r2SCAN gives SnAuCuPd (Pmm2) ((100)-plane biaxial strain: -2.4%) a volume of 16.1 Å³/atom.

PET-OMat-S (machine-learned potential) predicts that Al4Cu3Ni (Pmmm) (+2.4% [100] uniaxial strain) has a volume of 12.9 Å³/atom.

MACE-MPA-0 (machine-learned potential) gives ordered Rb0.5K0.5LaTe2 (C2/m) (+0.5% [001] uniaxial strain) a volume of 41.1 Å³/atom.

MACE-MPA-0 (machine-learned potential) predicts that Pt3Pd2 (R-3m) has a volume of 15.5 Å³/atom.

Measurements on PtSe2 (P-3m1) find a volume of 20.18 Å³/atom (diffraction). LDA gives platinum diselenide (PtSe2) (Pa-3) a volume of 19.0 Å³/atom.

PBEsol predicts that rubidium hydroxide (RbOH) (P21/m) has a volume of 16.4 Å³/atom.

LDA gives HfTaV4N6 (P3m1) a volume of 9.1 Å³/atom.

MACE-MPA-0 (machine-learned potential) predicts that TiVO4 (Cmmm) has a volume of 10.6 Å³/atom.

Experimentally, SrTiO3 (Pm-3m) has a volume of 11.91 Å³/atom (diffraction). PBEsol predicts that SrTiO3 (Imma) has a volume of 11.8 Å³/atom.

PBE predicts that Ge3Si (R3m) has a volume of 23.0 Å³/atom.

PBEsol predicts that NbTiBa2S6 (P-3m1) has a volume of 22.4 Å³/atom.

PET-OMat-S (machine-learned potential) predicts that Cd2Pt (Fm-3m) has a volume of 22.5 Å³/atom.